DFT results

Th2Cu2ZnGe (Pmn21, orthorhombic)
functional: r2SCAN
magnetization M: 0.00 μ_B/atom

chalcopyrite ZnGeP2 (I-42d, tetragonal)
functional: PBE
cell volume per atom: 20.5 Å³/atom
experiment: volume 20.05 Å³/atom (diffraction)

PbAu2F8 (I422)
functional: HSE06
computed minimum direct band gap: 4.35 eV
computed band gap with SOC: 3.89 eV
ρ: 6.47 g/cc
energy relative to the most stable decomposition products: -59 meV atom⁻¹

Cs5SeI3 (P63/mcm, hexagonal)
functional: r2SCAN+rVV10
weight loss as iodine in the first decomposition step: 33.9 %

YPdAs (P63mc)
functional: r2SCAN
magnetization M: 0.00 μ_B/atom

LaBi2O4Br (P4/mmm, tetragonal)
functional: r2SCAN+rVV10
ρ: 7.99 g/cc
energy relative to the most stable decomposition products: -72 meV atom⁻¹
atomization energy per atom: 4.95 eV per atom

Bi2TeO6 (Cmce, orthorhombic)
functional: HSE06
computed bandgap energy: 2.84 eV

Ba3Mn4Ni2P6 (Fmmm, orthorhombic)
functional: r2SCAN
ρ: 5.19 g/cc
energy relative to the most stable decomposition products: 54 meV atom⁻¹
atomization energy per atom: 4.18 eV per atom
DOS at E_F: 0.45 per eV per atom

Nd2Mn2CuGe4 (C222, orthorhombic)
functional: r2SCAN
E_f: -0.53 eV per atom

SbO2F (Cmc21, orthorhombic)
functional: r2SCAN+rVV10
K_0: 64 GPa

GaO(OH) (R3m)
functional: r2SCAN
magnetization M: 0.00 μ_B/atom

Cs3PdSb (Cmcm)
functional: r2SCAN+rVV10
maximum local moment m_max: 0.02 Bohr magnetons
μ_0M: 0.02 T
spin polarization ratio at the Fermi energy (absolute value): 48 %

Na2MnBr2Cl2 (Cmmm, orthorhombic)
functional: r2SCAN
cell volume per atom: 25.8 Å³/atom

Sr2CdBi2 (Cmc21, orthorhombic)
functional: r2SCAN+rVV10
E_f: -0.89 eV per atom

PdAuF5 (P-1)
functional: r2SCAN
magnetization M: 0.00 μ_B/atom

Li2Mg(CO3)2 (R3)
functional: r2SCAN+rVV10
computed bandgap energy: 4.47 eV

claudetite (As2O3)
functional: HSE06+D3
magnetization M: 0.00 μ_B/atom

CsBeSF (P-6m2)
functional: HSE06
computed minimum direct band gap: 4.08 eV
ρ: 3.05 g/cc
energy relative to the most stable decomposition products: 67 meV atom⁻¹

EuSi2 (I41/amd)
functional: r2SCAN
maximum local moment m_max: 6.73 Bohr magnetons
μ_0M: 0.00 T
spin polarization ratio at the Fermi energy (absolute value): 0.0 %
energy advantage of parallel spin alignment over the best alternative arrangement: -7 meV per magnetic atom

Ca6Sn2As (P-62m, hexagonal)
functional: HSE06
computed bandgap energy: 0.00 eV

Rb2CuPtO4 (Cmmm, orthorhombic)
functional: r2SCAN
magnetization M: 0.00 μ_B/atom

Rb3Sb7 (P63, hexagonal)
functional: r2SCAN
magnetization M: 0.00 μ_B/atom

MnNb2O6 (P-31m, trigonal)
functional: r2SCAN+U
maximum local moment m_max: 4.31 Bohr magnetons
μ_0M: 0.00 T
energy advantage of parallel spin alignment over the best alternative arrangement: -6 meV per magnetic atom

La3Rh3Sb4 (I-43d)
functional: r2SCAN
cell volume per atom: 24.7 Å³/atom

Sr2CoRhO6 (C2/m, monoclinic)
functional: r2SCAN+U
magnetization M: 0.60 μ_B/atom

MnP-type CoP
functional: PBE
ρ: 6.51 g/cc
energy relative to the most stable decomposition products: -26 meV atom⁻¹
atomization energy per atom: 4.85 eV per atom
DOS at E_F: 0.54 per eV per atom
experiment: density 6.402 g/cm³ (x-ray)

MgFeCo (Imma)
functional: PBE
maximum local moment m_max: 2.27 Bohr magnetons
μ_0M: 0.99 T
spin polarization ratio at the Fermi energy (absolute value): 36 %
energy advantage of parallel spin alignment over the best alternative arrangement: 85 meV per magnetic atom

TlPbAcSe6 (I4cm, tetragonal)
functional: r2SCAN
magnetization M: 0.00 μ_B/atom

ordered Bi2Te1.5Se1.5 (R3m, rhombohedral)
functional: r2SCAN+rVV10
ρ: 7.56 g/cc
energy relative to the most stable decomposition products: 1 meV atom⁻¹
atomization energy per atom: 2.95 eV per atom

Ca2MgWO6 (P21/c, monoclinic)
functional: HSE06
cell volume per atom: 11.6 Å³/atom
experiment: volume 11.60 Å³/atom (293 K, diffraction)

Fe3Ni3Si2 (R3m, rhombohedral)
functional: r2SCAN
maximum local moment m_max: 2.97 Bohr magnetons
μ_0M: 0.00 T
spin polarization ratio at the Fermi energy (absolute value): 0.0 %
energy advantage of parallel spin alignment over the best alternative arrangement: -4 meV per magnetic atom

ordered Ba0.5Sr0.5PtO3 (P3m1, trigonal)
functional: r2SCAN
cell volume per atom: 15.2 Å³/atom